First-principles data

At the EAM (force field) level, AgCo4Ti5 (P4/mmm, tetragonal) (remark: doubtful: it relaxed to a cell whose proportions differ from the given one's by over 8%) shows a cell volume per atom of 14.9 A^3/atom.

According to PBEsol, Sn2CuAu2Ni3 (Pm, monoclinic) (uniaxial [100] strain of +1.2%) has a cell volume per atom of 14.7 A^3/atom.

At the SOGGA level, NbRu7 (Fm-3m) shows a cell volume per atom of 13.7 A^3/atom.

At the PET-MAD-S 1.6 (machine-learned potential) level, Sn6Ge5Pb (P3m1, trigonal) shows a cell volume per atom of 30.8 A^3/atom.

According to r²SCAN, Ni8PtFeMn2 (Cm, monoclinic) ((100) biaxial strain, ε = +0.8%) has a cell volume per atom of 11.7 A^3/atom.

According to MS-B86bl, Ca6CTeCl6 (P4/mmm, tetragonal) has a cell volume per atom of 28.1 A^3/atom.

According to HSE06, cubic PuBaO3 has a cell volume per atom of 16.9 A^3/atom. Measurements on PuBaO3 (Pnma) find a volume of 16.84 Å³/atom (diffraction).

According to PBEsol, ZnAu3V2 (P4/mmm, tetragonal) (remark: not the ground state; doubtful) has a cell volume per atom of 15.1 A^3/atom.

According to r²SCAN, tetragonal NbYO4 (external pressure of 1.5 GPa) has a cell volume per atom of 12.2 A^3/atom. Experimentally, NbYO4 (C2/c) at ambient pressure has a volume of 12.22 Å³/atom (diffraction).

At the r²SCAN level, SnSi2O6 (C222, orthorhombic) shows a cell volume per atom of 16.2 A^3/atom.

At the PBEsol level, Sn2Ca3O7 (I4/mmm, tetragonal) shows a cell volume per atom of 13.3 A^3/atom.

At the r²SCAN level, Al2S3 (Imm2, orthorhombic) shows a cell volume per atom of 21.8 A^3/atom.

According to r²SCAN, YBiO2Se (Cmcm) (+1.2% biaxial strain in the (100) plane) has a cell volume per atom of 18.3 A^3/atom.

At the r²SCAN level, Hf2La4O (I4/mmm, tetragonal) shows a cell volume per atom of 29.6 A^3/atom.

According to r²SCAN, ZnO2 (Pa-3, cubic) has a cell volume per atom of 9.7 A^3/atom.

According to PBEsol, Ni4Pd2FeMn (P4/mmm, tetragonal) has a cell volume per atom of 11.9 A^3/atom.

According to LDA, PtCo2Fe9 (P4/mmm, tetragonal) has a cell volume per atom of 11.1 A^3/atom.

At the PBEsol level, Ga3Mn2 (P-3m1, trigonal) shows a cell volume per atom of 14.3 A^3/atom.

According to PBEsol, CoPtNi2Si4 (I4mm) (-2.4% biaxial strain in the (001) plane) has a cell volume per atom of 11.7 A^3/atom.

According to HSE06, Ga5InAg (P4/mmm, tetragonal) ((110) biaxial strain, ε = +1.2%) has a cell volume per atom of 20.5 A^3/atom.

According to r²SCAN, CuBa2LiP2 (P-6m2, hexagonal) has a cell volume per atom of 24.3 A^3/atom.

At the PBEsol level, SnInHf4 (Cmmm, orthorhombic) shows a cell volume per atom of 21.2 A^3/atom.

At the SOGGA level, BiAg2LiSe4 (I-4, tetragonal) shows a cell volume per atom of 26.2 A^3/atom.

According to PET-OMAD-S (machine-learned potential), BaZrN2 (P4/nmm) (+1.5% uniaxial strain along [001]) has a cell volume per atom of 18.0 A^3/atom.

According to HSE06, ordered Mg0.5Hg0.25Zn0.25S (Cm, monoclinic) ((010) biaxial strain, ε = -1.5%) has a cell volume per atom of 22.3 A^3/atom.

At the r2SCAN+rVV10 level, Zn3GeS4 (Pmm2, orthorhombic) shows a cell volume per atom of 21.2 A^3/atom.

According to SevenNet-0 (machine-learned potential), Cu2Ca4S5O (C2/m, monoclinic) has a cell volume per atom of 19.6 A^3/atom.

At the PBEsol level, Bi2LaAlO6 (R3) shows a cell volume per atom of 14.2 A^3/atom.

At the PBEsol level, CoPt2TiGe2 (P-6m2, hexagonal) (external pressure of 3 GPa) shows a cell volume per atom of 14.0 A^3/atom.

At the PBEsol level, Ge4SO7 (R3, rhombohedral) shows a cell volume per atom of 10.0 A^3/atom.

According to MACE-MPA-0 (machine-learned potential), La2TiGeO7 (Cmc21) has a cell volume per atom of 12.9 A^3/atom.

At the GAM level, Ta8BP3 (P422, tetragonal) shows a cell volume per atom of 14.3 A^3/atom.